Calculated properties

crystal, symmetry, case, lab value, method, atomic volume [Å3/atom]
BaTeI, Immm, -, -, PET-MAD-S 1.6 (machine-learned potential), 44.5
Ag₂AsAuSe₄, #82, -, -, HSEsol, 25.1
Hf₂P₂SeTe, #44, -, -, BEEF-vdW, 20.2
AgCu₂Pt, #65, -, -, PET-OMat-S (machine-learned potential), 14.1
Cd₃O₄Zn, #221, -, -, LDA, 11.9
C40 niobium disilicide, #181, -, volume = 14.60 Å³/atom (diffraction), r²SCAN, 14.6
bismuth thiobromide, #156, -, BiSBr (Pnma): volume = 26.00 Å³/atom (diffraction), r²SCAN+D3(BJ), 29.9
HfO₃Zn, #161, +0.75% [11̄00] uniaxial strain, -, r²SCAN, 11.6
Al₂In₂Sb₅Tl, #44, pressure: 3 GPa, -, r²SCAN, 31.3
AgSb, #11, -, -, HSE, 22.4
BaSnS2, Pm, -, BaSnS2 (P21/c): volume = 28.57 Å³/atom (diffraction), PBEsol+D3, 26.5
WIr2Ni, P4/mmm, -, -, r²SCAN+rVV10, 13.6
As₃Ga₅InN₃, #156, -, -, GGA-PBEsol, 17.3
Li₂ScSe₄Y, #10, -, -, GGA-PBEsol, 21.1
C₂CdGaV₄, #187, -, -, LDA, 12.0
CuLiO₄Sc₂, #166, (2+2) SL, -, rigid-ion Morse (force field), 12.8